DFT results

DFT-LDA gives Pt5HgP (space group P4/mmm) a density of electronic states g(E) within roughly 0.2 eV on either side of the Fermi level of 0.459 states/eV per atom. DFT (PBE) gives Hg2AsI (space group P3m1, #156) a density of electronic states g(E) within roughly 0.2 eV on either side of the Fermi level of 0.303 states/eV per atom and a mean carrier speed at the Fermi energy of 6.614 10⁵ m/s. MACE-MPA-0+D3(BJ) (machine-learned potential) gives Ga3AlAs4 (space group P3m1, #156) (-0.75% uniaxial strain parallel to [0001]) a volume per atom of 22.8 Å^3/atom. DFT (PBE) gives PTaO4 (space group Cmcm) an isotropic shear modulus μ (Hill approximation) of 83.70 GPa and a modulus of elasticity (Hill average) of 208.5 GPa. PET-OMat-S (machine-learned potential) predicts that rocksalt zirconium nitride (remark: without LO-TO splitting) has a maximum zone-center phonon frequency (no LO-TO splitting) of 462 cm-1. LAK gives Al4As3Sb (space group Pmm2, #25) (remark: without LO-TO splitting) a maximum zone-center phonon frequency (no LO-TO splitting) of 380 cm-1. DFT (PBEsol) gives hexagonal tungsten trioxide (space group P6/mmm, #191) (remark: doubtful) an energy relative to the Pbcm phase of 33.68 meV/atom. RPBE gives yttrium tantalate (space group P-4m2, #115) a computed direct band gap of 2.893 eV. When YTaO4 (C2/c) is measured, the optical gap is 5.0 eV (single crystal, absorption edge from Tauc plots of polarized transmittance). SevenNet-l3i5 (machine-learned potential) gives TiScO3 (space group R3c) (remark: without LO-TO splitting) a maximum zone-center phonon frequency (no LO-TO splitting) of 540 cm-1. DFT (PBE) gives TaRuZn2 (space group Fm-3m) a lowest optical phonon frequency at Γ (imaginary shown as negative) of 102.4 cm-1. PET-OMat-S (machine-learned potential) predicts that CdMnSb2 (space group P4/nmm, #129) has a volume per atom of 23.2 Å^3/atom. DFT (PBEsol) gives GaAlAsSb (space group P3m1) (+1.8% shear strain between [1-100] and [0001]) a lowest optical phonon frequency at Γ (imaginary shown as negative) of 45.54 cm-1. DFT (PBEsol) gives PbVO3 (space group P4mm, #99) (+1.5% equibiaxial strain in (001)) (remark: doubtful: the gap is so narrow that the bands may be inverted) a CBM effective mass of 3.40 m_0. PET-OMAD-S (machine-learned potential) gives LiIn3 (space group Pm-3m) a longitudinal wave velocity of the polycrystalline aggregate of 2.996 km/s, an aggregate shear-wave velocity VS of 1.474 km/s and an elastic Debye temperature θD of 174.9 K. WC gives a 2D form of TiSnTaTe6 a density of electronic states g(E) within roughly 0.2 eV on either side of the Fermi level of 0.385 states/eV per atom. HSE06@PBE predicts that LiBiCl4 (space group C2/m) has a computed direct band gap of 4.032 eV.